1. Na(110) on top of Ti₂Se(100): r²SCAN+rVV10 ideal work of separation 1.00 J/m^2, d_min (film–substrate) 2.85 Å, work function difference (Na minus Ti₂Se) -0.929 eV
2. I41/amd Mo2N(101) on R-3m YOF(0001): r²SCAN+rVV10 (remark: this method failed a lab check: work of separation) ideal work of separation 0.823 J/m^2
3. ZrSi₂/GaAs(110) interface: r²SCAN interfacial energy γ 0.676 J/m^2
4. InAs/GaAs₁₋ₓSbₓ (x = 0.9375) on InAs₀.₃₁₂₅P₀.₆₈₇₅(001): HSE06+SOC band offset CBM(GaAs₀.₀₆₂₅Sb₀.₉₃₇₅) − CBM(InAs) 0.955 eV, band offset VBM(InAs) − VBM(GaAs₀.₀₆₂₅Sb₀.₉₃₇₅) -0.615 eV, calculated bandgap of InAs 0.318 eV, calculated bandgap of GaAs₀.₀₆₂₅Sb₀.₉₃₇₅ 0.658 eV
5. TiN(100)/cubic CdSe(100) interface: r²SCAN+rVV10 with HSE06 band edges (remark: this method failed a lab check: a barrier's change between two metals on one substrate) Schottky barrier to the conduction band -0.362 eV, Schottky barrier to the valence band 1.75 eV
6. Fm-3m Au(110) on P63mc CdS(10-10): r²SCAN+rVV10 d_min (film–substrate) 2.43 Å, potential step due to the interface dipole 0.0605 eV
7. MoSi₂(001) on top of Si₂N₂O(110): r²SCAN+rVV10 d_min (film–substrate) 1.76 Å, potential step due to the interface dipole -0.323 eV
8. Co(0001)/CaF₂(110): r²SCAN+rVV10 interface distance d_int 2.38 Å
9. β-W(100) on top of MgTi₂O₅(110): r²SCAN+rVV10 d_min (film–substrate) 2.05 Å, potential step due to the interface dipole 1.28 eV
10. Fm-3m ScSe(100) on P4/nmm WO3(001): r²SCAN+rVV10 with HSE06 band edges (remark: this method failed a lab check: a barrier's change between two metals on one substrate) Schottky barrier to the conduction band -0.815 eV, Schottky barrier to the valence band 2.48 eV
11. hexagonal C(0001)/CaGeN₂(100) interface, fit 2: r²SCAN+rVV10 with HSE06 band edges (remark: this method failed a lab check: a barrier's change between two metals on one substrate) Schottky barrier to the conduction band 3.15 eV, Schottky barrier to the valence band 0.862 eV
12. Sr₂Nb₅O₉(001) on top of Th₃P₄(100): r²SCAN+rVV10 d_min (film–substrate) 2.37 Å, potential step due to the interface dipole -0.156 eV
13. Pt(100) on top of SiB₃(110), fit 2: r²SCAN+rVV10 d_min (film–substrate) 2.07 Å, potential step due to the interface dipole 1.58 eV
14. P-3m1 Mg3Nb6O11(0001) on P63/mmc MoSe2(0001): r²SCAN+rVV10 ideal work of separation 0.936 J/m^2, d_min (film–substrate) 2.72 Å, potential step due to the interface dipole -0.974 eV
15. KNbO₃/Ba₀.₅Sr₀.₅Hf₀.₂₅Ti₀.₇₅O₃ on SrTiO₃(001): a dielectric-dependent hybrid+SOC band offset VBM(KNbO₃) − VBM(Ba₀.₅Sr₀.₅Hf₀.₂₅Ti₀.₇₅O₃) -0.123 eV, calculated bandgap of KNbO₃ 2.98 eV, calculated bandgap of Ba₀.₅Sr₀.₅Hf₀.₂₅Ti₀.₇₅O₃ 3.63 eV
16. Pbam Y4C5(010) on Pa-3 MgSe2(110): r²SCAN+rVV10 d_min (film–substrate) 2.81 Å, potential step due to the interface dipole -1.00 eV
17. PtO₂(100) on top of SnO(001): r²SCAN+rVV10 ideal work of separation 2.03 J/m^2, d_min (film–substrate) 2.00 Å, potential step due to the interface dipole 3.11 eV
18. AgCoO₂(10-10) on a GaAs(110) substrate: r²SCAN+rVV10 with HSE06 band edges band offset VBM(AgCoO₂) − VBM(GaAs) -1.41 eV, band offset CBM(AgCoO₂) − CBM(GaAs) 0.0808 eV
19. Nb(100) on top of MgF₂(100), fit 3: r²SCAN+rVV10 d_min (film–substrate) 2.28 Å, potential step due to the interface dipole -0.274 eV
20. Fm-3m Au(111) on P-3m1 Ag2BaS2(0001): r²SCAN+rVV10 d_min (film–substrate) 2.70 Å, potential step due to the interface dipole 0.519 eV
21. Pm-3m LaSn3(111) on R3m InSe(0001): r²SCAN+rVV10 (remark: this method failed a lab check: work of separation) ideal work of separation 0.464 J/m^2
22. F-43m AlP(110) on Pnnm RuAs2(001), fit 3: r²SCAN+rVV10 ideal work of separation 1.72 J/m^2, d_min (film–substrate) 2.30 Å, potential step due to the interface dipole 0.370 eV
23. BiTaO₄(010) on a HfO₂(011) (Pbca) substrate: r²SCAN+rVV10 with HSE06 band edges band offset VBM(BiTaO₄) − VBM(HfO₂) 0.502 eV, band offset CBM(BiTaO₄) − CBM(HfO₂) -1.29 eV
24. NbAs(001)/Ba₂NF(10-14) interface: r²SCAN+rVV10 with HSE06 band edges (remark: this method failed a lab check: a barrier's change between two metals on one substrate) Schottky barrier to the conduction band 0.0475 eV, Schottky barrier to the valence band 1.79 eV
25. PbSe(100) on top of SrTiO₃(100): r²SCAN+rVV10 ideal work of separation 0.568 J/m^2, d_min (film–substrate) 2.74 Å, potential step due to the interface dipole 0.0151 eV
26. B1 ZnO: DD-RSH-CAM with spin-orbit coupling calculated difference between the lowest direct and fundamental band gaps (E_dir − Eg) in DD-RSH-CAM 0.91 eV
27. LaOBr on WS2: r²SCAN+rVV10 with HSE06 band edges band offset CBM(LaOBr) − CBM(WS₂) 1.43 eV
28. P-4m2 Si3Ge(110) [diamond structure (100)] on Cm InGa3N4(010) [wurtzite (11-20)]: r²SCAN+rVV10 with HSE06 band edges band offset VBM(Si₃Ge) − VBM(InGa₃N₄) 1.67 eV, band offset CBM(Si₃Ge) − CBM(InGa₃N₄) 0.304 eV
29. K(110) on top of Bi₂Se₃O₁₀(100): r²SCAN+rVV10 (remark: this method failed a lab check: work of separation) ideal work of separation 1.97 J/m^2
30. AlAs(110) on top of SnO₂(110), fit 2: r²SCAN+rVV10 ideal work of separation 1.63 J/m^2, d_min (film–substrate) 1.75 Å, potential step due to the interface dipole -1.04 eV
31. Li₃TaO₄(001) on a ZnIn₂Se₄(100) substrate: r²SCAN+rVV10 with HSE06 band edges band offset VBM(Li₃TaO₄) − VBM(ZnIn₂Se₄) -0.619 eV, band offset CBM(Li₃TaO₄) − CBM(ZnIn₂Se₄) 3.72 eV
32. TiSi2-type TiGe₂: r²SCAN volume 15.8 Å^3/atom [expt.: volume = 15.97 Å³/atom (diffraction)]